## ordered In0.5Ga0.5N (R3m)
PET-OMAD-S (machine-learned potential) results
Voigt–Reuss–Hill shear modulus: 67.88 GPa
isotropic Young's modulus in the Voigt–Reuss–Hill (VRH) scheme: 176.7 GPa
c11: 249.2 GPa
c12: 96.71 GPa
c13: 85.64 GPa
c33: 303.5 GPa

## C2 Mo1 Ti1 W1 (R3m)
PET-MAD-S 1.6 (machine-learned potential) results
Voigt–Reuss–Hill shear modulus: 104.8 GPa
isotropic Young's modulus in the Voigt–Reuss–Hill (VRH) scheme: 274.9 GPa
c11: 389.6 GPa
c12: 128.3 GPa
c13: 189.1 GPa
c33: 405.4 GPa

## TiMoN2 (Imm2)
DFT-PBE results
Voigt–Reuss–Hill shear modulus: 233.6 GPa
isotropic Young's modulus in the Voigt–Reuss–Hill (VRH) scheme: 561.5 GPa
Hill-averaged Poisson ratio: 0.202
vL (polycrystal): 9.309 km s⁻¹
shear sound speed (polycrystalline): 5.690 km s⁻¹
elastic-constant Debye temperature TD: 871.5 K

## Ba1 Ge1 H1 Sc1 (P-6m2)
PET-MAD-S 1.6 (machine-learned potential) results
Voigt–Reuss–Hill shear modulus: 31.35 GPa
isotropic Young's modulus in the Voigt–Reuss–Hill (VRH) scheme: 77.38 GPa
Hill-averaged Poisson ratio: 0.234
vL (polycrystal): 4.415 km s⁻¹
shear sound speed (polycrystalline): 2.601 km s⁻¹
elastic-constant Debye temperature TD: 302.1 K

## antifluorite magnesium silicide
DFT-PBEsol results
Voigt–Reuss–Hill shear modulus: 46.77 GPa
isotropic Young's modulus in the Voigt–Reuss–Hill (VRH) scheme: 109.8 GPa
c11: 119.3 GPa
c12: 24.50 GPa
c44: 46.37 GPa
Hill-averaged Poisson ratio: 0.174
experiment: shear modulus 47.6 GPa (single crystal, isotropic average of measured single-crystal elastic constants), Young's modulus 120 GPa (antifluorite), C11 121 GPa (300 K), C12 22 GPa, C44 46.4 GPa (single crystal, 298 K, adiabatic), Poisson's ratio 0.18

## Ag3 Au1 Mg4 Sb4 (P-43m)
PET-OMAD-S (machine-learned potential) results
Voigt–Reuss–Hill shear modulus: 16.40 GPa
isotropic Young's modulus in the Voigt–Reuss–Hill (VRH) scheme: 45.30 GPa
highest Gamma-point phonon wavenumber of the calculated cell: 207.4 1/cm
energy relative to the composition-weighted average of MgAgSb and MgAuSb in their F-43m forms: 3.752 meV per atom
Hill-averaged Poisson ratio: 0.381
vL (polycrystal): 3.551 km s⁻¹

## TiNbCP (P4/mmm)
MACE-MPA-0 (machine-learned potential) results
Voigt–Reuss–Hill shear modulus: 115.0 GPa
isotropic Young's modulus in the Voigt–Reuss–Hill (VRH) scheme: 291.9 GPa
c11: 367.6 GPa
c12: 228.2 GPa
c13: 76.27 GPa
c33: 410.9 GPa

## BaAlGeH (P3m1), at 2 GPa
DFT-PBEsol results
Voigt–Reuss–Hill shear modulus: 43.69 GPa
isotropic Young's modulus in the Voigt–Reuss–Hill (VRH) scheme: 105.1 GPa
c11: 144.9 GPa
c12: 35.95 GPa
c13: 33.58 GPa